Simulation summary

Formula & Symmetry & Case & Functional & Remark & Result & experiment \\
\hline
rhombohedral PbPtF6 & R-3 & - & DD-r2SCANH with spin-orbit coupling & - & DD-r²SCANH direct–fundamental gap difference E_g,dir − E_g 0.32 eV & - \\
trigonal LiBaAl2Si2 & P-3m1 & - & r2SCAN meta-GGA & - & net spin moment 0.00 μ_B/atom & - \\
monoclinic Li2MgSiO4 & P2/c & - & r2SCAN meta-GGA & - & average volume per atom 8.1 Å³/atom & Li2MgSiO4 (P21/c): volume = 10.51 Å³/atom (diffraction) \\
rhombohedral PbCdO3 & R-3 & - & r2SCAN+rVV10 & - & average volume per atom 13.8 Å³/atom & - \\
Bi2TeSeI2 & Pmn21 & - & HSE06+D3 & - & calculated band gap 1.76 eV & - \\
orthorhombic Ra2BiCuSe4 & Cmc2_1 & - & r2SCAN+rVV10 & - & theoretical density 7.07 g/cm³; decomposition energy (negative if stable) 24 meV per atom; energy of cohesion 3.89 eV atom⁻¹ & - \\
BeV2O6 & P-1 & temperature: 800 & PET-MAD corrected by r2SCAN, by classical dynamics & - & linear expansion coefficient α_L averaged over 300–800 K -8.1 ppm/K & - \\
cubic Cs2NaCeI6 & Fm-3m & - & harmonic phonons (r2SCAN+U, with PBE+U+D3's Born charges) & - & lowest optical phonon frequency at Γ from r2SCAN+U (negative if imaginary) -21 cm⁻¹; highest zone-centre mode frequency from r²SCAN+U, neglecting LO–TO splitting 149 cm⁻¹; lowest vibrational frequency among modes that double the unit cell (r2SCAN with Hubbard U, negative for an unstable mode) -21 cm⁻¹; lowest phonon frequency ω_min in r2SCAN+U (negative if imaginary, otherwise set to 0) -21 cm⁻¹; maximum phonon frequency ω_max calculated with r²SCAN+U 170 cm⁻¹ & - \\
tetragonal ReRu2B3 & I4_1md & - & r2SCAN meta-GGA & - & theoretical density 11.35 g/cm³; decomposition energy (negative if stable) 57 meV per atom; energy of cohesion 6.76 eV atom⁻¹; N(E_F) 0.35 per eV per atom & - \\
rhombohedral LuMnMo2ReO12 & R3 & - & r2SCAN+U & - & average volume per atom 20.9 Å³/atom & - \\
trigonal La2Pt4InPb & P-3m1 & - & r2SCAN meta-GGA & - & theoretical density 12.79 g/cm³; decomposition energy (negative if stable) 54 meV per atom; energy of cohesion 5.40 eV atom⁻¹; N(E_F) 0.45 per eV per atom & - \\
monoclinic NaCoSi2O6 & C2/c & - & r2SCAN meta-GGA & - & net spin moment 0.00 μ_B/atom & - \\
rhombohedral Mg2NiRu3Sn2 & R3m & - & the RPA on formation and cohesion (on PBEsol's orbitals) & from white Sn & RPA formation energy -0.23 eV atom⁻¹ & - \\
Mn3V2O8 & C2/m & - & r2SCAN meta-GGA & - & calculated band gap 0.08 eV & - \\
tetragonal AgBaTeF & P4/nmm & - & HSE06 hybrid DFT & - & calculated minimum direct band gap 2.44 eV & - \\
orthorhombic TlBi2Cl7 & Cmcm & - & DFT (PBE) & - & theoretical density 3.76 g/cm³; decomposition energy (negative if stable) 32 meV per atom; energy of cohesion 2.73 eV atom⁻¹ & - \\
PbReO4Cl & Pmn21 & - & HSE06 hybrid DFT & - & calculated minimum direct band gap 4.48 eV & - \\
trigonal RbBiCo2O6 & P312 & NSP calculation & r2SCAN+rVV10 & - & bulk modulus 70 GPa & - \\
TlOH & P21 & - & rev-vdW-DF2 & - & calculated isolated monolayer bandgap 2.88 eV & - \\
triclinic KHP2O6 & P1 & - & r2SCAN meta-GGA & - & calculated minimum direct band gap 6.06 eV & - \\
cubic Y4Ir7Ga6 & Im-3m & - & DFT (PBE) & - & theoretical density 11.79 g/cm³; decomposition energy (negative if stable) -11 meV per atom; energy of cohesion 5.68 eV atom⁻¹; N(E_F) 0.54 per eV per atom & - \\
monoclinic Tl2HgO2 & C2/m & - & HSE06 hybrid DFT & - & calculated minimum direct band gap 1.98 eV & - \\
rhombohedral Na2LiBe3As3 & R3m & - & r2SCAN+rVV10 & - & net spin moment 0.00 μ_B/atom & - \\
Cs2TiS6 & C2/c & - & r2SCAN+rVV10 & - & theoretical density 3.29 g/cm³; decomposition energy (negative if stable) 91 meV per atom; energy of cohesion 3.82 eV atom⁻¹ & - \\